First-principles data

With GGA-PBE, we obtain for a (110) slab of AgCs$_{2}$F$_{6}$Ga (Fm$\bar{3}$m, cubic) (6.4 Å slab) an ionization potential (IP) of 6.35 eV.

Calculations on a (010) slab of O$_{3}$TlV (Pbcm, orthorhombic) (16.4 Å slab) with GGA-PBEsol yield an ionization potential (IP) of 6.92 eV.

With GGA-PBEsol, we obtain for a (101) slab of InKTe$_{2}$ (I4/mcm, tetragonal) (11.1 Å slab) an ionization potential (IP) of 4.76 eV.

Calculations on the (11-20) surface of CuPt-ordered GaAlAs2 (R3m) (6.1 Å film) with HSE06@PBE yield an ionization potential (IP) of 5.59 eV.

With r2SCAN+D3(BJ), we obtain for a sheet of orpiment (As2S3) (P21/c) (2 layers) an ionization potential (IP) of 6.11 eV.

With HSE06@PBE, we obtain for a (001) slab of Si (film thickness: 6.8 Å, termination: H) an ionization potential (IP) of 5.71 eV.

Calculations on a (010) slab of Cd$_{2}$SSe$_{2}$Zn (Cm, monoclinic) (8.4 Å slab) with GGA-PBE yield an ionization potential (IP) of 5.82 eV.

Experimentally, the (110) surface of TeZn (F-43m) has an ionisation energy of 5.76 eV ((110) face). With HSEsol, we obtain for a (110) slab of TeZn (8.7 Å slab) an ionization potential (IP) of 5.84 eV.

Calculations on a (10$\bar{1}$0) slab of wurtzite BN (8.8 Å slab) with GGA-PBEsol yield an ionization potential (IP) of 6.41 eV.

Calculations on a (001) slab of AlN$_{3}$Sc$_{2}$ (Immm, orthorhombic) (18.3 Å slab) with LDA yield an ionization potential (IP) of 3.67 eV.

With GGA-PBEsol, we obtain for a sheet of Bi2Sb2SeSTe4 (remark: doubtful) an ionization potential (IP) of 5.78 eV.

Calculations on a (10$\bar{1}$0) slab of ordered ZnS$_{0.5}$Se$_{0.5}$ (P6$_{3}$mc, hexagonal) (3.4 Å slab) with GGA-PBEsol yield an ionization potential (IP) of 5.81 eV.

With GGA-PBE, we obtain for the (010) surface of monoclinic Ga2S3 (Cc) (6.4 Å film) an ionization potential (IP) of 5.84 eV.

Calculations on a sheet of GaTeCl (Pnnm) (2 layers) with r2SCAN+D3(BJ) yield an ionization potential (IP) of 6.82 eV.

Experimentally, GaSe (P-6m2) has an ionisation energy of 5.4 eV (ultraviolet photoemission in ultrahigh vacuum). Calculations on a sheet of beta-GaSe (P6$_{3}$/mmc, hexagonal) (layer count 1) with revPBE+D3 yield an ionization potential (IP) of 5.70 eV.

With LDA, we obtain for a (001) slab of HfSe$_{2}$ (P2$_{1}$/c, monoclinic) (16.2 Å slab) an ionization potential (IP) of 5.56 eV.

Measurements on O2Si (amorphous) find an ionisation energy of 9.4 eV. With WC, we obtain for a (001) slab of moganite (O$_{2}$Si) (C2/c, monoclinic) (10.3 Å slab) an ionization potential (IP) of 6.72 eV.

With optB88-vdW, we obtain for a (11$\bar{2}$0) slab of BiSeTeTl (R3m, rhombohedral) (6.6 Å slab) an ionization potential (IP) of 4.50 eV.

Calculations on a (110) slab of ClCsITl (P4mm, tetragonal) (13.7 Å slab) with r²SCAN yield an ionization potential (IP) of 5.18 eV.

With HSE06@PBE, we obtain for a sheet of GeBrI (P3m1) (3 layers) (remark: doubtful) an ionization potential (IP) of 5.64 eV.

Calculations on a (110) film of BiIn (thickness ~10 Å, As replacing the outermost Bi atoms) with GGA-PBE yield an ionization potential (IP) of 4.57 eV.

Calculations on a (001) slab of AsIr$_{2}$S$_{2}$Sb (P2$_{1}$, monoclinic) (5.9 Å slab) with GGA-PBEsol yield an ionization potential (IP) of 4.92 eV.

With GGA-PBE, we obtain for a (110) slab of tetragonal S$_{2}$Si (I$\bar{4}$2d, tetragonal) (11.4 Å slab) an ionization potential (IP) of 6.72 eV.

With PBE+D3(BJ), we obtain for a (11$\bar{2}$0) slab of AlBiO$_{3}$ (R$\bar{3}$, rhombohedral) (7.6 Å slab) an ionization potential (IP) of 5.99 eV.

With GGA-PBE, we obtain for a (11$\bar{2}$0) slab of ordered GaP$_{0.5}$As$_{0.25}$Sb$_{0.25}$ (R3m, rhombohedral) (4.1 Å slab) an ionization potential (IP) of 5.29 eV.

Calculations on a (100) slab of MnO$_{3}$Se (Pnma, orthorhombic) (12.0 Å slab) with HSE06 (remark: not the ground state) yield an ionization potential (IP) of 6.95 eV.

With GGA-PBE, we obtain for a sheet of Si2Ge2H (with Cl for the outermost H) an ionization potential (IP) of 5.59 eV.

Calculations on the (010) surface of Cd2Hg3ZnTe6 (Cm) (20.2 Å film) with r²SCAN yield an ionization potential (IP) of 5.13 eV.

Experimentally, the (10-10) surface of OZn (P63mc) has an ionisation energy of 7.82 eV ((10-10) face). Calculations on a (10$\bar{1}$0) slab of OZn (11.2 Å slab) with GGA-PBEsol yield an ionization potential (IP) of 5.86 eV.

Calculations on a (11$\bar{2}$0) slab of ordered InAs$_{0.5}$Sb$_{0.5}$ (P3m1, trigonal) (4.5 Å slab) with GGA-PBE yield an ionization potential (IP) of 5.12 eV.

With GGA-PBEsol, we obtain for a (100) slab of CaLi$_{2}$O$_{4}$Si (I$\bar{4}$2m, tetragonal) (7.6 Å slab) an ionization potential (IP) of 6.95 eV.

Calculations on a (11$\bar{2}$0) slab of AgAuIn$_{2}$O$_{4}$ (P$\bar{6}$m2, hexagonal) (4.9 Å slab) with GGA-PBEsol yield an ionization potential (IP) of 4.70 eV.